Ge5Si7 (Cm, No. 8) | PBE | hole effective mass (harmonic mean over directions) 0.140 mₑ
RuCo2NiSi8 (P4/mmm, No. 123) | SevenNet-l3i5 (machine-learned potential) | G_Hill 25.50 GPa | VRH-averaged elastic modulus E 72.90 GPa | c11 196.2 GPa | c12 151.1 GPa | c13 168.0 GPa | c33 181.1 GPa
GeSb2S4, two-dimensional (2D) nanosheet, on the lattice of GeSb2Se4 | WC (remark: doubtful) | DOS near EF (about ±0.2 eV) 0.139 states/eV per atom
SnS, two-dimensional (2D) nanosheet | PBE (remark: doubtful: the k-points may have missed a band edge, or a crossing of bands) | E_vac − E_CBM 3.19 eV
MoSTe, two-dimensional (2D) nanosheet, +2% biaxial strain in its plane | HSE06@PBE | theoretical bandgap 1.24 eV
Zr3SiO8 (P-43m, No. 215) | PBEsol | conduction-band effective mass 2.84 mₑ
KNiZrF7 (Cmcm, No. 63) | PBE+U | ΔHf -3.40 eV per atom
ordered Hf0.25Zr0.75N (Cmmm, No. 65), +2.25% shear strain between [100] and [001] | MS2 | theoretical bandgap 0.00 eV
CaMgGe (F-43m, No. 216) | PBE+D3 | conduction-band effective mass 0.38 mₑ
Mo5CrN6 (C2/m, No. 12) | LDA | DOS near EF (about ±0.4 eV) 0.553 states/eV per atom
rutile GeO2, at 8 GPa | PBE+D3(BJ) | average volume per atom 9.3 Å³/atom; vs expt.: GeO2 (P42/mnm) at ambient pressure: volume = 9.23 Å³/atom (diffraction)
GaRu2Al (Fm-3m) | PBEsol | DOS near EF (about ±0.2 eV) 0.820 states/eV per atom | Fermi-surface average of vF 5.067 10⁵ m/s | G_Hill 110.9 GPa | VRH-averaged elastic modulus E 285.9 GPa | c11 335.5 GPa | c12 169.8 GPa
B2 AlRu (Pm-3m), -3% uniaxial strain along [111] | LDA | DOS near EF (about ±0.2 eV) 0.734 states/eV per atom | Fermi-surface average of vF 5.890 10⁵ m/s | E(ε) − E(0) 13.80 meV atom⁻¹ | uniaxial stress σ (positive in tension) -12.08 GPa
NaSrIn3P4 (P-43m, No. 215) | r2SCAN+D3(BJ) | ΔHf -0.42 eV per atom
Ca5V2Bi6 (Pbam) | PBE | ΔHf -0.40 eV per atom
Ba2LaRuO6 (R-3, No. 148), at 1.5 GPa | PBE | unit-cell edge length a 6.097 Å | c lattice constant 14.66 Å | theoretical density 6.444 g/cm3 | average nearest-neighbor distance 2.168 Å